DFT results

W [Im-3m]; PBEsol; N(E) within ~0.2 eV of E<sub>F</sub> 0.462 states/eV per atom; mean Fermi speed 8.222 10⁵ m/s; Drude plasma energy ħω_p averaged over directions 7.773 eV; directionally averaged resistivity–mean free path product 7.936 10⁻¹⁶ Ω m²; vs observed: plasma energy = 6.41 eV (Drude fit by eye to infrared optical constants); W (Im-3m): product of resistivity and mean free path = 10.1 10⁻¹⁶ Ω m² (film, by Fuchs' model, Fuchs-Sondheimer fit of resistivity against thickness)
rhombohedral chromium(III) telluride [R-3, No. 148], +1.2% uniaxial strain along [0001]; PBEsol (remark: doubtful); N(E) within ~0.2 eV of E<sub>F</sub> 0.302 states/eV per atom; electron spin polarization in an energy window around E<sub>F</sub> 47.74 %
rhombohedral Cu<sub>3</sub>Ni [R-3m, No. 166], +1% biaxial strain in the (0001) plane; PBE; N(E) within ~0.2 eV of E<sub>F</sub> 0.543 states/eV per atom; mean Fermi speed 5.231 10⁵ m/s; strain energy E<sub>s</sub> 1.460 meV/atom
trigonal NbTiBa<sub>2</sub>S<sub>6</sub> [P-3m1, No. 164]; PBEsol (remark: doubtful); N(E) within ~0.2 eV of E<sub>F</sub> 0.110 states/eV per atom